Computed values

Compound, Symmetry, Method, Remark, Result, experiment
TiVO3, R3c, Boltzmann equation in r²SCAN+U, without scattering by spins, "κ_lat anisotropy ratio (max/min) at 300 K from BTE calculations using r2SCAN with a Hubbard U correction 1.20; smallest principal value of the lattice thermal conductivity tensor at 300 K from the Boltzmann transport equation with r²SCAN+U 14.05 W/m-K; average κ_lat (r2SCAN+U, 300 K) 14.98 W/m-K", -
Mg30MnVO32, #123, Boltzmann equation in r²SCAN+U, without scattering by spins, "κ_lat anisotropy ratio (max/min) at 300 K from BTE calculations using r2SCAN with a Hubbard U correction 1.00; smallest principal value of the lattice thermal conductivity tensor at 300 K from the Boltzmann transport equation with r²SCAN+U 32.18 W/m-K; average κ_lat (r2SCAN+U, 300 K) 32.2 W/m-K", -
CrP2O7, #4, Boltzmann equation in r²SCAN+U, without scattering by spins, "κ_lat anisotropy ratio (max/min) at 300 K from BTE calculations using r2SCAN with a Hubbard U correction 1.91; smallest principal value of the lattice thermal conductivity tensor at 300 K from the Boltzmann transport equation with r²SCAN+U 2.98 W/m-K; r2SCAN+U BTE lattice thermal conductivity κ_lat at 300 K, averaged over x, y and z 3.91 W/m-K; average lattice thermal conductivity at 300 K for a grain size of 50 nm (r2SCAN+U) 2.7 W/m-K", -
CaV2(AsO4)2F2, #5, Boltzmann equation in r²SCAN+U, without scattering by spins, "κ_lat anisotropy ratio (max/min) at 300 K from BTE calculations using r2SCAN with a Hubbard U correction 1.28; smallest principal value of the lattice thermal conductivity tensor at 300 K from the Boltzmann transport equation with r²SCAN+U 2.56 W/m-K; average κ_lat (r2SCAN+U, 300 K) 2.90 W/m-K", -
Mg6ZnMnO8, #123, Boltzmann equation in r²SCAN+U, without scattering by spins, "κ_lat anisotropy ratio (max/min) at 300 K from BTE calculations using r2SCAN with a Hubbard U correction 1.02; smallest principal value of the lattice thermal conductivity tensor at 300 K from the Boltzmann transport equation with r²SCAN+U 20.82 W/m-K; r2SCAN+U BTE lattice thermal conductivity κ_lat at 300 K, averaged over x, y and z 20.98 W/m-K; average lattice thermal conductivity at 300 K for a grain size of 20 nm (r2SCAN+U) 6.02 W/m-K", -
BaMn2O(PO4)2, #5, Boltzmann equation in r²SCAN+U, without scattering by spins, "κ_lat anisotropy ratio (max/min) at 300 K from BTE calculations using r2SCAN with a Hubbard U correction 3.61; smallest principal value of the lattice thermal conductivity tensor at 300 K from the Boltzmann transport equation with r²SCAN+U 1.16 W/m-K; r2SCAN+U BTE lattice thermal conductivity κ_lat at 300 K, averaged over x, y and z 2.69 W/m-K; average lattice thermal conductivity at 300 K for a grain size of 50 nm (r2SCAN+U) 1.9 W/m-K", -
tetragonal spinel CoMn2O4, -, Boltzmann equation in r²SCAN+U, without scattering by spins, "κ_lat anisotropy ratio (max/min) at 300 K from BTE calculations using r2SCAN with a Hubbard U correction 1.62; lattice thermal conductivity along the least conductive direction at 300 K (r2SCAN+U) 13.91 W/m-K; r2SCAN+U BTE lattice thermal conductivity κ_lat at 300 K, averaged over x, y and z 19.65 W/m-K", -
LiNiMnO4, #74, Boltzmann equation in r²SCAN+U, without scattering by spins, "κ_lat anisotropy ratio (max/min) at 300 K from BTE calculations using r2SCAN with a Hubbard U correction 1.44; smallest principal value of the lattice thermal conductivity tensor at 300 K from the Boltzmann transport equation with r²SCAN+U 16.45 W/m-K; r2SCAN+U BTE lattice thermal conductivity κ_lat at 300 K, averaged over x, y and z 20.33 W/m-K; average lattice thermal conductivity at 300 K for a grain size of 20 nm (r2SCAN+U) 6.39 W/m-K", -
CuCrO4, #63, Boltzmann equation in r²SCAN+U, without scattering by spins, "κ_lat anisotropy ratio (max/min) at 300 K from BTE calculations using r2SCAN with a Hubbard U correction 2.87; smallest principal value of the lattice thermal conductivity tensor at 300 K from the Boltzmann transport equation with r²SCAN+U 2.25 W/m-K; average κ_lat (r2SCAN+U, 300 K) 4.63 W/m-K", -
LiNi3AlO5, #12, Boltzmann equation in r²SCAN+U, without scattering by spins, "κ_lat anisotropy ratio (max/min) at 300 K from BTE calculations using r2SCAN with a Hubbard U correction 1.48; smallest principal value of the lattice thermal conductivity tensor at 300 K from the Boltzmann transport equation with r²SCAN+U 8.96 W/m-K; r2SCAN+U BTE lattice thermal conductivity κ_lat at 300 K, averaged over x, y and z 11.14 W/m-K", -
Gd2MoO6, #15, Boltzmann equation in r²SCAN+U, without scattering by spins, "κ_lat anisotropy ratio (max/min) at 300 K from BTE calculations using r2SCAN with a Hubbard U correction 1.42; smallest principal value of the lattice thermal conductivity tensor at 300 K from the Boltzmann transport equation with r²SCAN+U 2.32 W/m-K; r2SCAN+U BTE lattice thermal conductivity κ_lat at 300 K, averaged over x, y and z 2.70 W/m-K; average lattice thermal conductivity at 300 K for a grain size of 20 nm (r2SCAN+U) 1.57 W/m-K", -
ZnFeF4, #65, Boltzmann equation in r²SCAN+U, without scattering by spins, "κ_lat anisotropy ratio (max/min) at 300 K from BTE calculations using r2SCAN with a Hubbard U correction 1.42; smallest principal value of the lattice thermal conductivity tensor at 300 K from the Boltzmann transport equation with r²SCAN+U 6.05 W/m-K; r2SCAN+U BTE lattice thermal conductivity κ_lat at 300 K, averaged over x, y and z 6.97 W/m-K; average lattice thermal conductivity at 300 K for a grain size of 20 nm (r2SCAN+U) 4.13 W/m-K", -
Cr2SnTeO8, Cmmm, Boltzmann equation in r²SCAN+U, without scattering by spins, "κ_lat anisotropy ratio (max/min) at 300 K from BTE calculations using r2SCAN with a Hubbard U correction 1.85; smallest principal value of the lattice thermal conductivity tensor at 300 K from the Boltzmann transport equation with r²SCAN+U 25.68 W/m-K; average κ_lat (r2SCAN+U, 300 K) 35.5 W/m-K", -
MnVO4, #74, Boltzmann equation in r²SCAN+U, without scattering by spins, "κ_lat anisotropy ratio (max/min) at 300 K from BTE calculations using r2SCAN with a Hubbard U correction 3.97; smallest principal value of the lattice thermal conductivity tensor at 300 K from the Boltzmann transport equation with r²SCAN+U 4.55 W/m-K; average κ_lat (r2SCAN+U, 300 K) 12.3 W/m-K", -
inverse spinel NiFe2O4, #74, Boltzmann equation in r²SCAN+U, without scattering by spins, "κ_lat anisotropy ratio (max/min) at 300 K from BTE calculations using r2SCAN with a Hubbard U correction 1.08; smallest principal value of the lattice thermal conductivity tensor at 300 K from the Boltzmann transport equation with r²SCAN+U 27.74 W/m-K; r2SCAN+U BTE lattice thermal conductivity κ_lat at 300 K, averaged over x, y and z 29.00 W/m-K; average lattice thermal conductivity at 300 K for a grain size of 20 nm (r2SCAN+U) 6.21 W/m-K", "NiFe2O4 (Fd-3m): thermal conductivity = 12.3 W/(m K) (polycrystal, 93.3% dense, 300 K, laser flash diffusivity)"
InMoO3, #2, Boltzmann equation in r²SCAN+U, without scattering by spins, "κ_lat anisotropy ratio (max/min) at 300 K from BTE calculations using r2SCAN with a Hubbard U correction 1.89; smallest principal value of the lattice thermal conductivity tensor at 300 K from the Boltzmann transport equation with r²SCAN+U 3.09 W/m-K; average κ_lat (r2SCAN+U, 300 K) 4.41 W/m-K", -
CrO2, #62, Boltzmann equation in r²SCAN+U, without scattering by electrons or spins, "κ_lat anisotropy ratio (max/min) at 300 K from BTE calculations using r2SCAN with a Hubbard U correction 2.96; smallest principal value of the lattice thermal conductivity tensor at 300 K from the Boltzmann transport equation with r²SCAN+U 13.75 W/m-K; average κ_lat (r2SCAN+U, 300 K) 24.04 W/m-K", -
LaMoO3, Pnma, Boltzmann equation in r²SCAN+U, without scattering by spins, "κ_lat anisotropy ratio (max/min) at 300 K from BTE calculations using r2SCAN with a Hubbard U correction 1.08; smallest principal value of the lattice thermal conductivity tensor at 300 K from the Boltzmann transport equation with r²SCAN+U 5.01 W/m-K; r2SCAN+U BTE lattice thermal conductivity κ_lat at 300 K, averaged over x, y and z 5.23 W/m-K", -
schafarzikite-type NiSb2O4, -, Boltzmann equation in r²SCAN+U, without scattering by spins, "κ_lat anisotropy ratio (max/min) at 300 K from BTE calculations using r2SCAN with a Hubbard U correction 1.46; smallest principal value of the lattice thermal conductivity tensor at 300 K from the Boltzmann transport equation with r²SCAN+U 2.95 W/m-K; r2SCAN+U BTE lattice thermal conductivity κ_lat at 300 K, averaged over x, y and z 3.40 W/m-K; average lattice thermal conductivity at 300 K for a grain size of 20 nm (r2SCAN+U) 1.83 W/m-K", -
LaNiO2(O2), P-1, Boltzmann equation in r²SCAN+U, without scattering by spins, "κ_lat anisotropy ratio (max/min) at 300 K from BTE calculations using r2SCAN with a Hubbard U correction 2.00; smallest principal value of the lattice thermal conductivity tensor at 300 K from the Boltzmann transport equation with r²SCAN+U 5.07 W/m-K; r2SCAN+U BTE lattice thermal conductivity κ_lat at 300 K, averaged over x, y and z 7.17 W/m-K", -
Mg2MnWO6, #146, Boltzmann equation in r²SCAN+U, without scattering by spins, "κ_lat anisotropy ratio (max/min) at 300 K from BTE calculations using r2SCAN with a Hubbard U correction 1.03; smallest principal value of the lattice thermal conductivity tensor at 300 K from the Boltzmann transport equation with r²SCAN+U 5.90 W/m-K; average κ_lat (r2SCAN+U, 300 K) 6.03 W/m-K", -
LiMn2P3O10, #11, Boltzmann equation in r²SCAN+U, without scattering by spins, "κ_lat anisotropy ratio (max/min) at 300 K from BTE calculations using r2SCAN with a Hubbard U correction 1.45; smallest principal value of the lattice thermal conductivity tensor at 300 K from the Boltzmann transport equation with r²SCAN+U 2.58 W/m-K; average κ_lat (r2SCAN+U, 300 K) 3.06 W/m-K", -
NaGdCu6O8, Pm-3, Boltzmann equation in r²SCAN+U, without scattering by spins, "κ_lat anisotropy ratio (max/min) at 300 K from BTE calculations using r2SCAN with a Hubbard U correction 1.00; smallest principal value of the lattice thermal conductivity tensor at 300 K from the Boltzmann transport equation with r²SCAN+U 12.44 W/m-K; average κ_lat (r2SCAN+U, 300 K) 12.44 W/m-K", -
Gd3YV4O16, #21, Boltzmann equation in r²SCAN+U, without scattering by spins, "κ_lat anisotropy ratio (max/min) at 300 K from BTE calculations using r2SCAN with a Hubbard U correction 1.25; smallest principal value of the lattice thermal conductivity tensor at 300 K from the Boltzmann transport equation with r²SCAN+U 5.89 W/m-K; r2SCAN+U BTE lattice thermal conductivity κ_lat at 300 K, averaged over x, y and z 6.44 W/m-K; average lattice thermal conductivity at 300 K for a grain size of 20 nm (r2SCAN+U) 2.92 W/m-K", -